Calculated properties

With DFT-PBE, we obtain for Hf2ZrN2 (R3m) a lattice parameter a of 3.237 Å, a cell length c of 23.50 Å, a ρ of 11.12 g cm⁻³ and a mean nearest-neighbour (NN) spacing of 2.280 Å. With DFT-PBEsol, we obtain for InNbO2S2 (P21) a lattice parameter a of 5.748 Å, a lattice parameter b of 5.685 Å, a cell length c of 5.808 Å, a ρ of 5.343 g cm⁻³, a mean nearest-neighbour (NN) spacing of 2.166 Å and a conventional-cell β of 95.65 deg. With DFT-PBEsol, we obtain for Sc$_{6}$FeSb$_{2}$ (#189) ((0001)-plane biaxial strain: -3%) a lattice parameter a of 7.334 Å, a cell length c of 3.955 Å, a ρ of 5.130 g cm⁻³, a mean nearest-neighbour (NN) spacing of 2.759 Å, a shortest Fe–X distance (X in the first shell) of 2.604 Å and a maximum first-shell bond length around iron of 2.604 Å. Measurements on unstrained Sc6FeSb2 (P-62m) find a = 7.587, c = 3.937 Å (diffraction). Calculations on Li$_{8}$HfO$_{6}$ (#148) (+2% [0001] uniaxial strain) with DFT-PBE yield a lattice parameter a of 5.468 Å, a cell length c of 15.79 Å, a ρ of 4.021 g cm⁻³, a mean nearest-neighbour (NN) spacing of 1.944 Å, a shortest Li–X distance (X in the first shell) of 1.897 Å and a maximum first-shell bond length around lithium of 2.143 Å. With DFT-PBE, we obtain for Ta$_{2}$Mo$_{3}$Co$_{3}$ (#38) (9 GPa) a lattice parameter a of 4.329 Å, a lattice parameter b of 5.156 Å, a cell length c of 10.01 Å, a ρ of 12.28 g cm⁻³, a mean nearest-neighbour (NN) spacing of 2.554 Å and a shortest Ta–X distance (X in the first shell) of 2.545 Å. Calculations on ScGa$_{2}$AlO$_{6}$ (#146) ((0001)-plane biaxial strain: -2%) with DFT-PBEsol yield a lattice parameter a of 4.939 Å, a cell length c of 13.63 Å, a ρ of 5.320 g cm⁻³, a mean nearest-neighbour (NN) spacing of 1.905 Å, a shortest Al–X distance (X in the first shell) of 1.872 Å and a maximum first-shell bond length around aluminum of 1.974 Å. Calculations on ordered Sc$_{0.75}$Ga$_{0.25}$N (#166) with DFT-PBEsol yield a lattice parameter a of 3.137 Å, a cell length c of 30.25 Å, a ρ of 5.035 g cm⁻³, a mean nearest-neighbour (NN) spacing of 2.198 Å, a shortest Sc–X distance (X in the first shell) of 2.210 Å and a maximum first-shell bond length around scandium of 2.230 Å. With DFT-PBE, we obtain for low quartz (SiO$_{2}$) ((0001)-plane biaxial strain: +3%) a lattice parameter a of 5.180 Å, a cell length c of 5.482 Å, a ρ of 2.349 g cm⁻³, a mean nearest-neighbour (NN) spacing of 1.627 Å, a shortest O–X distance (X in the first shell) of 1.627 Å and a maximum first-shell bond length around oxygen of 1.628 Å. In experiments on unstrained SiO2 (quartz, P3121), a = 4.913, c = 5.405 Å (298 K). In experiments on unstrained SiO2 (α-quartz (low quartz), P3121), the density is 2.65 g/cm³. With PBE+D3(BJ), we obtain for MoTe2 (P21/m) (-1.6% biaxial strain in the (001) plane) a lattice parameter a of 6.234 Å, a lattice parameter b of 3.415 Å, a cell length c of 13.56 Å, a ρ of 8.099 g cm⁻³, a mean nearest-neighbour (NN) spacing of 2.725 Å and a shortest Te–X distance (X in the first shell) of 2.697 Å. Experiment gives MoTe2 (1T' monoclinic, P21/m) a = 6.328, b = 3.477 Å (300 K, monoclinic setting, neutron powder diffraction, on the paper's own axes). Experiment gives unstrained MoTe2 (β, monoclinic, P21/m) a density of 7.67 g/cm³. Calculations on monoclinic Ru2Pt2GeSi3 (Pm, no. 6) ((001) biaxial strain, ε = -3%) with DFT-r2SCAN yield a lattice parameter a of 5.499 Å, a lattice parameter b of 3.104 Å, a cell length c of 6.564 Å, a ρ of 11.10 g cm⁻³, a mean nearest-neighbour (NN) spacing of 2.403 Å and a shortest Si–X distance (X in the first shell) of 2.375 Å. Calculations on ordered Mo$_{0.75}$W$_{0.25}$S$_{2}$ (#25) ((010)-plane biaxial strain: +1.6%) with PBE+D3(BJ) yield a lattice parameter a of 3.200 Å, a lattice parameter b of 12.02 Å, a cell length c of 5.543 Å, a ρ of 5.670 g cm⁻³, a mean nearest-neighbour (NN) spacing of 2.411 Å and a shortest Mo–X distance (X in the first shell) of 2.410 Å. Calculations on Hf$_{2}$CoNi$_{2}$Si$_{4}$ (#44) with DFT-PBE yield a lattice parameter a of 3.866 Å, a lattice parameter b of 6.505 Å, a cell length c of 11.15 Å, a ρ of 7.648 g cm⁻³, a mean nearest-neighbour (NN) spacing of 2.404 Å and a shortest Ni–X distance (X in the first shell) of 2.347 Å.